First-principles data

With PET-OMat-S (machine-learned potential), we obtain for In4AlSb5 (R3m) a volume of 35.2 Å³/atom.

Calculations on AuCo (P4/mmm) with EAM (force field) yield a volume of 14.0 Å³/atom.

With PBEsol, we obtain for Mg2O2Se2Sn (Cm) a volume of 21.3 Å³/atom.

Experiment gives Ru (P63/mmc) a volume of 13.57 Å³/atom (diffraction). Calculations on hcp Ru (P63/mmc) with PET-OMat-S (machine-learned potential) yield a volume of 13.8 Å³/atom.

Experimentally, C (Fd-3m) has a volume of 5.67 Å³/atom (293 K, diffraction). With r2SCAN, we obtain for C (Ia-3) a volume of 5.6 Å³/atom.

With PBEsol, we obtain for ZnCdTi2O6 (R3) a volume of 11.0 Å³/atom.

With PBE, we obtain for Pb2SeS (P4/mmm) a volume of 28.6 Å³/atom.

Calculations on B2CNi2Y (I4/mmm) with PET-OMat-S (machine-learned potential) yield a volume of 10.9 Å³/atom.

With r2SCAN, we obtain for BiBr4Cl8Cs4Nb (C2/m) a volume of 35.0 Å³/atom.

Measurements on MnP (Pnma) find a volume of 12.34 Å³/atom (diffraction). Calculations on orthorhombic MnP (Pnma) with PBE yield a volume of 12.1 Å³/atom.

Calculations on ordered Mg0.6Zn0.4O (C2/m) with SevenNet-0 (machine-learned potential) yield a volume of 9.8 Å³/atom.

With PET-OMAD-S+D3(BJ) (machine-learned potential), we obtain for ordered W0.5Mo0.5S2 (Cm) a volume of 16.3 Å³/atom.

With PET-OMat-S (machine-learned potential), we obtain for L10 PtPd (P4/mmm) a volume of 15.4 Å³/atom.

Calculations on O4TaW (Cmmm) with PET-MAD-S 1.6 (machine-learned potential) yield a volume of 11.4 Å³/atom.

In experiments on S2W (R3m), the volume is 17.74 Å³/atom (diffraction). With LDA, we obtain for S2W (Cm) a volume of 16.9 Å³/atom.

Calculations on Hf3MoN6W2 (P-62m) with r2SCAN yield a volume of 10.8 Å³/atom.